DFT results

| formula | symmetry | case | functional | remark | result | expt. |
|---|---|---|---|---|---|---|
| LiNiTe₂ | #166 | - | SevenNet-l3i5 (machine-learned potential) | - | B0 40 GPa | - |
| CoMn | R-3m | - | PET-OMat-S (machine-learned potential) | - | mean atomic volume 10.8 A^3/atom | - |
| Mg₃Hf₅Zr | #8 | - | DFT (PBEsol) | - | B0 80 GPa | - |
| TiMo₃ | #63 | - | LAK | - | density of states N(E) averaged over approximately EF ± 0.2 eV 0.748 states/eV per atom | - |
| CaYAu₂Ge₂ | #164 | - | HSE06 hybrid DFT | - | mean atomic volume 21.7 A^3/atom | - |
| CuGa3P2Se2 | P-4m2 | - | r2SCAN meta-GGA | - | mean atomic volume 21.0 A^3/atom | - |
| FeB | #187 | biaxially strained by +0.75% in the (11-20) plane | DFT-LDA | - | mean atomic volume 7.8 A^3/atom | unstrained FeB (Pnma): volume = 8.23 Å³/atom (300 K, diffraction) |
| HfSi₃C₄ | #38 | keeping the TiSi₃C₄ lattice | LC-ωPBE | - | computed min. direct gap 7.438 eV | - |
| MgSc2In | C2/m | - | r2SCAN meta-GGA | - | a-axis length 6.476 Å; cell length b 6.474 Å; length of lattice vector c 4.281 Å; volumetric mass density 4.238 g/cm3; mean nearest-neighbour distance 3.134 Å; average nearest-neighbor distance around Mg (CN = 12) 3.169 Å | - |
| ordered CdS₀.₂₅Se₀.₅Te₀.₂₅ | #121 | - | PET-OMat-S (machine-learned potential) | - | B0 44 GPa | - |
| RbYF₄ | #123 | - | G0W0+BSE | - | ground-state direct-exciton binding energy 1.747 eV; energy of the first bright exciton 8.561 eV; refractive index n at 589 nm with electron-hole interaction 1.540 | - |
| Ti2AlN | P63/mmc | -2% uniaxial strain along [1-100] | HISS | - | computed energy band gap 0.00 eV | unstrained Ti2AlN (MAX phase, P63/mmc): band gap = 0 eV (a metal, no gap) |
| Zn2AuCu | P4/mmm | - | r2SCAN+D3(BJ) | - | enthalpy of formation -0.16 eV atom⁻¹ | - |
| ordered PbSnTe₀.₅S₀.₅Se | #6 | - | DFT (PBEsol) | - | mean atomic volume 28.2 A^3/atom | - |
| LaRu₂As₂ | #139 | - | PET-OMAD-S (machine-learned potential) | - | isotropic shear modulus μ (Hill approximation) 58.98 GPa; E_VRH 151.6 GPa; second-order elastic constant C11 225.8 GPa; second-order elastic constant C12 113.8 GPa; second-order elastic constant C13 73.22 GPa; second-order elastic constant C33 137.2 GPa | - |
| Ag₃SbTe₄ | #12 | - | MACE-MPA-0 (machine-learned potential) | - | B0 39 GPa | - |
| ordered FrRb₃Te₁.₅Se₀.₅ | #42 | - | r2SCAN meta-GGA | - | lowest optical-branch frequency at the BZ center (negative for an imaginary mode) 30.39 cm-1; one-third of the trace of the high-frequency dielectric tensor 3.294; directionally averaged long-wavelength refractive index 1.815 | - |
| NbWAu2 | Pmmm | - | r2SCAN meta-GGA | - | mean atomic volume 16.8 A^3/atom | - |
| In2Ga2Sb3As | P3m1 | +3% biaxial strain in the (0001) plane | DFT (PBEsol) | - | density of states N(E) averaged over approximately EF ± 0.2 eV 0.090 states/eV per atom; strain energy Es 15.79 meV atom⁻¹; ⟨σ∥⟩ (tension positive) 2.667 GPa | - |
| LaAuZn₂Ga | #44 | - | r2SCAN meta-GGA | - | mean atomic volume 20.1 A^3/atom | - |
| Zr₂Zn₃Si | #25 | keeping the Zr₂Zn₃Ga lattice | DFT (PBEsol) | without LO-TO splitting | ω_max(Γ) 330 cm-1 | - |
| Hf₂GeC | #123 | - | MGGAC | - | density of states N(E) averaged over approximately EF ± 0.4 eV 0.149 states/eV per atom | - |
| ZnN | #216 | - | HSE06 hybrid DFT | - | enthalpy of formation 0.90 eV atom⁻¹ | - |
| Ni₅SbTe₂ | #139 | at p = 2 GPa | r2SCAN+rVV10 | - | a-axis length 3.740 Å; length of lattice vector c 18.65 Å; volumetric mass density 8.534 g/cm3; mean nearest-neighbour distance 2.499 Å; shortest bond length from Sb to its first coordination sphere 2.562 Å; distance from Sb to its farthest first-shell neighbor 2.645 Å | - |